Simulation summary

Na2Zn2AsP (Pmmn, no. 59) was studied in DFT-r2SCAN, where its energy of formation equals -0.55 eV per atom. HgPO3Br (P21, no. 4) was studied in r2SCAN+rVV10, where its density equals 5.57 g/cm³, its energy above competing phases equals 19 meV/atom and its cohesive energy equals 3.95 eV/atom. Within r2SCAN+rVV10, barium cadmium oxide (BaCdO2) (R-3m, no. 166) is found to have a volume of 23.2 Å³ per atom. In experiments on BaCdO2 (Pnma), the volume is 16.86 Å³/atom (diffraction). Within DFT-r2SCAN, tetragonal BaO2 (I4/mmm) is found to have a density-of-states mass of the electrons of 0.66 mₑ, an electron mass in the lightest direction of 0.44 mₑ, an electron mass in the heaviest direction of 1.56 mₑ, an electrons' distance to the next band at their edge of 2.29 eV, a density-of-states mass of the holes of 6.21 mₑ and a hole mass in the lightest direction of 1.48 mₑ. mullite-type Bi2Ga4O9 was studied in DFT-r2SCAN, where its hole mass in the heaviest direction equals 13.09 mₑ, its holes' distance to the next band at their edge equals 0.08 eV, its electrons' least distance to the next band, among the states near their edge equals 0.71 eV, its holes' least distance to the next band, among the states near their edge equals 0.00 eV, its distance from the electrons' edge to the other spin's equals 0.00 eV and its distance from the holes' edge to the other spin's equals 0.00 eV. the Sc-Pd-Au compound Sc2PdAu (Fm-3m, no. 225) was studied in DFT-r2SCAN, where its density equals 8.76 g/cm³, its energy above competing phases equals 9 meV/atom, its cohesive energy equals 4.77 eV/atom and its states at Fermi level equals 0.68 per eV per atom. Within DFT-r2SCAN, the Na-Mg-Tl-Pb compound NaMgTlPb (F-43m, no. 216) is found to have a volume of 25.4 Å³ per atom. Within DFT-r2SCAN, sodium vanadium oxide (NaVO3) (Cc, no. 9) is found to have a density of 3.66 g/cm³ and a cohesive energy of 5.29 eV/atom. When NaVO3 (β, metamunirite, Pnma) is measured, the density is 2.92 g/cm³ (calculated from unit cell, X-ray). Within DFT-r2SCAN, potassium cadmium tin oxide (K2CdSnO4) (C2, no. 5) is found to have a volume of 17.8 Å³ per atom. Within DFT-HSE06, NaMgF3 (Pm-3m) (remark: without LO-TO splitting) is found to have a top optical phonon of 534 cm⁻¹. yttrium indium selenide (YInSe2) (R-3m, no. 166) was studied in DFT-r2SCAN, where its theoretical band gap equals 1.02 eV. Within DFT-r2SCAN, La2NI2Br (Ibam) is found to have an energy above competing phases of 8 meV/atom. Hg2Sb4O5Br4 (P21/c, no. 14) was studied in DFT-r2SCAN, where its energy of formation equals -1.05 eV per atom. TcO3F (P-421m, no. 113) was studied in DFT-HSE06, where its theoretical band gap equals 3.57 eV. Within r2SCAN, from the optical spectrum, C14 MoBe2 (P63/mmc) is found to have a plasma energy of the free electrons of 3.81 eV. Within DFT-r2SCAN, the Ac-Pd-Au compound AcPdAu (P63/mmc, no. 194) is found to have a density of 11.57 g/cm³, an energy above competing phases of -8 meV/atom, a cohesive energy of 4.57 eV/atom and a states at Fermi level of 0.51 per eV per atom. Within DFT-r2SCAN, lithium mercury sulfide (LiHgS) (I4/mmm, no. 139) is found to have a volume of 30.2 Å³ per atom. Within r2SCAN+rVV10, Tl4OF2 (C2/m) is found to have a static permittivity of 42.2. Within DFT-r2SCAN, B2S3 (P1, no. 1) is found to have a volume of 22.1 Å³ per atom. In the lab, B2S3 (P21/c) shows a volume of 20.04 Å³/atom (diffraction). Within DFT-r2SCAN, scandium zirconium nitride (ScZrN2) (R-3m, no. 166) is found to have a mean linear thermal expansion at 300 K in the full quasi-harmonic approximation by r2SCAN of 7.0 10⁻⁶/K and a share of the other modes' expansion at 300 K that stiffening modes cancel, by r2SCAN of 0.0 %. Within DFT-r2SCAN, sodium bismuth chloride (NaBiCl4) (I41/a, no. 88) is found to have a net moment of 0.00 μB per atom. Within DFT-r2SCAN, Th(CN2)2 (I4/mcm) is found to have an electronic permittivity of 4.83. cobalt iridium phosphide (CoIrP) (F-43m, no. 216) was studied in DFT-r2SCAN, where its resistivity at 300 K of a square wire 8 nm wide in r2SCAN equals 14.0 μΩ cm. Within DFT-r2SCAN, barium yttrium bismuth oxide (Ba2YBiO6) (R-3, no. 148) is found to have a net moment of 0.00 μB per atom.